DFT results

* NbAlSr$_{2}$O$_{6}$ (P4/mmm): MACE-MPA-0 (machine-learned potential) (remark: without LO-TO splitting) highest phonon wavenumber at q = 0 (without LO–TO splitting) 695 cm^-1
* PbSe (Fm$\bar{3}$m), on the lattice of PbS: PET-MAD-S 1.6 (machine-learned potential) (remark: without LO-TO splitting) highest phonon wavenumber at q = 0 (without LO–TO splitting) 84 cm^-1 [measured: unstrained PbSe (NaCl type, Fm-3m): zone-centre TO phonon = 44 cm⁻¹ (77 K)]
* AlGaSb$_{2}$ (P3m1), +1% uniaxial strain along [1-100]: PET-OMat-S+D3(BJ) (machine-learned potential) (remark: without LO-TO splitting) highest phonon wavenumber at q = 0 (without LO–TO splitting) 317 cm^-1
* rock-salt SrO (Fm$\bar{3}$m): r²SCAN (remark: without LO-TO splitting) highest phonon wavenumber at q = 0 (without LO–TO splitting) 217 cm^-1 [measured: highest zone-centre phonon = 227 cm⁻¹ (infrared dielectric response)]
* Cu2O (Pn-3m): rigid-ion Morse (force field) (remark: without LO-TO splitting) highest phonon wavenumber at q = 0 (without LO–TO splitting) 706 cm^-1 [measured: highest zone-centre phonon = 605 cm⁻¹ (cuprite, single crystal, infrared reflectance with Kramers-Kronig transformation)]
* Co$_{8}$GeSi$_{7}$ (Pm): PET-OMat-S (machine-learned potential) (remark: without LO-TO splitting) highest phonon wavenumber at q = 0 (without LO–TO splitting) 412 cm^-1
* BeInN (P2$_{1}$/c): PET-MAD-S 1.6 (machine-learned potential) (remark: without LO-TO splitting) highest phonon wavenumber at q = 0 (without LO–TO splitting) 1066 cm^-1
* GaMg$_{3}$P (Pm$\bar{3}$m): PET-MAD-S 1.6 (machine-learned potential) (remark: without LO-TO splitting) highest phonon wavenumber at q = 0 (without LO–TO splitting) 485 cm^-1
* HfTiZr2O8 (I-42m), +1.5% biaxial strain in the (110) plane, other dimensions held: GGA-PBE (remark: without LO-TO splitting) highest phonon wavenumber at q = 0 (without LO–TO splitting) 711 cm^-1
* Zn2GaAl3O8 (Cm): MACE-MPA-0+D3(BJ) (machine-learned potential) (remark: without LO-TO splitting) highest phonon wavenumber at q = 0 (without LO–TO splitting) 825 cm^-1
* MoW$_{3}$S$_{8}$ (P$\bar{6}$m2), +1% uniaxial strain along [1-100], other dimensions held: CHGNet 0.3.0+D3(BJ) (machine-learned potential) (remark: without LO-TO splitting) highest phonon wavenumber at q = 0 (without LO–TO splitting) 425 cm^-1
* cubic WO$_{3}$, +1% biaxial strain in the (001) plane: GGA-PBE (remark: without LO-TO splitting) highest phonon wavenumber at q = 0 (without LO–TO splitting) 557 cm^-1
* GaBP$_{2}$ (R3m): PW91 (remark: without LO-TO splitting) highest phonon wavenumber at q = 0 (without LO–TO splitting) 745 cm^-1
* Al2AsSb (R3m), +2% biaxial strain in the (11-20) plane: GGA-PBE (remark: without LO-TO splitting) highest phonon wavenumber at q = 0 (without LO–TO splitting) 331 cm^-1
* griceite (LiF), -1% uniaxial strain along [001]: GGA-PBE (remark: without LO-TO splitting) highest phonon wavenumber at q = 0 (without LO–TO splitting) 309 cm^-1 [measured: unstrained LiF (Fm-3m): highest zone-centre phonon = 305.2 cm⁻¹]
* VNb$_{4}$N$_{5}$ (P$\bar{6}$m2): PET-OMat-S (machine-learned potential) (remark: without LO-TO splitting) highest phonon wavenumber at q = 0 (without LO–TO splitting) 653 cm^-1